Computed values

crystal, symmetry, case, method, remark, result, observed
C4H10Se, "P21, #4", -, HSE06+D3(BJ), -, conduction-band effective mass 1.05 m0, -
BAl3P3As, "P3m1, #156", -, MACE-MPA-0 (machine-learned potential), -, lowest ω_opt(Γ) (< 0 if imaginary) 66.07 cm^-1, -
Heusler MnNi2Sb, Fm-3m, "+2% uniaxial strain along [001], other dimensions held", DFT-PBEsol, -, average nearest-neighbor distance 2.603 Å; shortest Sb–neighbor distance in the first coordination shell 2.603 Å; d_max from Sb to its first coordination shell 2.603 Å, -
Co14PtFe, "Amm2, #38", -, DFT-HSE06, -, DOS within ~0.4 eV of E_F 0.232 states/eV per atom; DOS spin polarization near E_F 2.74 %; maximum site-projected spin moment 3.384 Bohr magnetons, -
Na, "Im-3m, #229", -, DFT-r2SCAN, -, volume 37.5 A^3/atom, "volume = 37.98 Å³/atom (78 K, diffraction)"
Ag3CuLaSi2, "Amm2, #38", (001) in-plane biaxial strain of +1.5%, DFT-r2SCAN, -, cell length a 4.264 Å; b-axis length 4.380 Å; c-axis lattice parameter 13.83 Å; mass per unit volume 7.487 g cm⁻³; average nearest-neighbor distance 2.597 Å; shortest Ag–neighbor distance in the first coordination shell 2.530 Å, -
Mg2HgZn2Te5, I-4m2, -, DFT-HSE06, -, calculated bandgap energy 1.80 eV, -
Zn2Rh4TiGe, "I4mm, #107", -, SevenNet-l3i5 (machine-learned potential), -, G_Hill 32.67 GPa; E_VRH 92.74 GPa; highest zone-center phonon frequency of the computed cell 244.3 cm^-1; total energy with respect to the P4/mmm configuration with 100% unlike-atom pairs -3.077 meV/atom; Poisson's ratio ν_H in the Hill approximation 0.419; longitudinal sound speed in the polycrystalline material 4.904 km s⁻¹, -
CrTlO2Cl2, "Pmm2, #25", spin-paired calculation, r2SCAN+rVV10, -, mass per unit volume 5.352 g cm⁻³; average nearest-neighbor distance 2.193 Å, -
PdCo4Fe, "P3m1, #156", -, SCAN+rVV10, -, total magnetic moment per atom 1.72 μ_B/atom, -
ZnCd2S3, "P3m1, #156", -, Stillinger-Weber (force field), -, G_Hill 39.65 GPa; E_VRH 100.9 GPa; single-crystal elastic constant C11 133.7 GPa; single-crystal elastic constant C12 45.51 GPa; single-crystal elastic constant C13 43.09 GPa; single-crystal elastic constant C33 132.6 GPa, -
AlNi8Gd2Ge, "Immm, #71", -, DFT-HSE06, -, calculated bandgap energy 0.00 eV, -
MgZnSiAl2, "I4mm, #107", -, DFT-HSE06, -, DOS within ~0.2 eV of E_F 0.268 states/eV per atom, -
FeScBa2O6, "P4/mmm, #123", "two-up, one-down spin sequence", BLYP, -, total magnetic moment per atom 0.12 μ_B/atom, -
Xe, "Im-3m, #229", "+3.6% shear, axes [001] and [110]", r2SCAN+D3(BJ), -, calculated lowest direct bandgap 6.885 eV, unstrained Xe (Fm-3m): band gap = 9.33 eV (limit of the j=3/2 exciton series)
CdPbSeTe, P4/nmm, at 4 GPa, DFT-PBEsol, -, volume 26.5 A^3/atom, -
TaMg2N3, "C2/m, #12", -, SevenNet-0 (machine-learned potential), without LO-TO splitting, highest-frequency Γ mode without LO–TO splitting 629 cm^-1, -
MoMn2N, "R3m, #160", -, DFT-PBEsol, -, volume 10.4 A^3/atom, -
PtPdFe2Te8, "C2/m, #12", (001) in-plane biaxial strain of -1%, PET-OMat-S (machine-learned potential), -, volume 24.2 A^3/atom, -
Zn2Ni4HfGe, "P4/mmm, #123", -, DFT-r2SCAN, -, volume 12.8 A^3/atom, -
YAsTe, "Pnma, #62", "+3% shear, axes [001] and [100]", PET-OMAD-S (machine-learned potential), "doubtful: the cells may differ in a second way, such as a distortion that only some of them made, so their differences needn't come from the stated change", strain energy E_s 0.647 meV/atom; shear stress 0.745 GPa, -
MoZrTi2S8, "P2/m, #10", -, DFT-HSE06, -, DOS within ~0.4 eV of E_F 0.107 states/eV per atom; DOS spin polarization near E_F 78.78 %; maximum site-projected spin moment 1.499 Bohr magnetons, -
CrMn2I6, C2/m, "+1% biaxial strain in the (001) plane, other dimensions held", BEEF-vdW, -, "maximum site-projected spin moment 4.426 Bohr magnetons; strain energy E_s 1.075 meV/atom; average in-plane normal stress (+ tensile, − compressive) 0.495 GPa", -
NiBaO2, "Cmcm, #63", -, AK13, doubtful, hole effective mass (harmonic mean over directions) 1.622 m0, -
MnF6, "R-3, #148", -, rVV10, -, total magnetic moment per atom 0.14 μ_B/atom, -
NiSeO3, "Pnma, #62", (001) in-plane biaxial strain of -3%, DFT-PBEsol, not the ground state, total magnetic moment per atom 0.40 μ_B/atom, -
PbInPd4Mn2, "R-3m, #166", -, DFT-PBEsol, -, single-crystal elastic constant C13 97.71 GPa; single-crystal elastic constant C33 211.5 GPa; single-crystal elastic constant C44 27.05 GPa; maximum site-projected spin moment 3.985 Bohr magnetons; Poisson's ratio ν_H in the Hill approximation 0.408; longitudinal sound speed in the polycrystalline material 3.998 km s⁻¹, -
Fr3HCl2, "P-3m1, #164", -, DFT-HSE06, -, incompressibility 11 GPa, -
PbRb2Te2, "Ibam, #72", (001) in-plane biaxial strain of +1.5%, DFT-r2SCAN, -, calculated bandgap energy 1.73 eV, -
WTiS2Se2, "P-3m1, #164", cell parameters taken from NbWS2Se2, r2SCAN+D3(BJ), -, single-crystal elastic constant C33 50.50 GPa; single-crystal elastic constant C44 10.48 GPa; Poisson's ratio ν_H in the Hill approximation 0.253, -
AuFe4Ti5, "P4/mmm, #123", -, AM05, -, DOS within ~0.2 eV of E_F 0.475 states/eV per atom, -
CuZnHgBSe4, I-4, -1% uniaxial strain along [100], DFT-HSE06, -, c-axis lattice parameter 10.60 Å; mass per unit volume 6.474 g cm⁻³; average nearest-neighbor distance 2.241 Å; shortest Se–neighbor distance in the first coordination shell 2.072 Å; d_max from Se to its first coordination shell 2.072 Å, -